Computed values

Q: What does DFT (PBEsol) give for CHf2N2Nb in I4mm, no. 107?
A: The cell volume per atom is 11.4 Å3/atom.

Q: What does DFT (PBEsol) give for La3MnSb in P4mm?
A: The cell volume per atom is 27.3 Å3/atom.

Q: What does DFT (r2SCAN) give for OS3Si2 in C2, no. 5 (under biaxial strain of +2% in the (010) plane)?
A: The cell volume per atom is 21.3 Å3/atom.

Task: estimate the DFT (r2SCAN) result for InO4V in Pnc2, no. 30.
Answer: cell volume per atom 11.4 Å3/atom
In the lab, InO4V (Cmcm) shows a volume of 13.53 Å³/atom (diffraction).

Task: estimate the optB88-vdW result for GeSSe3Sn in P3m1, no. 156.
Answer: cell volume per atom 24.7 Å3/atom

Q: What does DFT (r2SCAN) give for As2Ga5PSb2 in R3m, no. 160?
A: The cell volume per atom is 24.6 Å3/atom.

Task: estimate the SevenNet-l3i5 (machine-learned potential) result for BaO3Ti in C2221, no. 20.
Answer: cell volume per atom 13.8 Å3/atom
Experiment gives BaO3Ti (R3m) a volume of 12.84 Å³/atom (diffraction).

Q: What does DFT-LDA give for Cd2BiSbO6 in R-3?
A: The cell volume per atom is 14.1 Å3/atom.